DFT results

formula; symmetry; case; experimental value; theory; result
Br4 Cs1 Fe1; P4/mmm; -; Br4 Cs1 Fe1 (Pnma): volume 36.72 Å³/atom (299 K, diffraction); SevenNet-l3i5 (machine-learned potential); volume 35 Å³/atom
zirconium silicon sulfide (ZrSiS); P4/nmm; +2.4% equibiaxial strain in (001); -; PBEsol; "energy relative to the unstrained cell 17.04 meV/atom; mean in-plane stress, positive in tension 6.854 GPa"
ordered Ga0.5Al0.5N; R-3m; -2% equibiaxial strain in (0001); -; PBEsol; "lattice constant a 2.867 Å; lattice constant c 14.41 Å; density 6.058 g/cm³; mean distance to the nearest neighbour 2.030 Å; shortest distance from N to its first shell of neighbours 2.015 Å; longest distance from N to its first shell of neighbours 2.075 Å"
rock-salt AlP; Fm-3m; -; -; SCAN; "density of states within about 0.2 eV of the Fermi level 0.285 states/eV per atom; mean Fermi velocity 6.401 10⁵ m/s; energy relative to the wurtzite structure 360.1 meV/atom"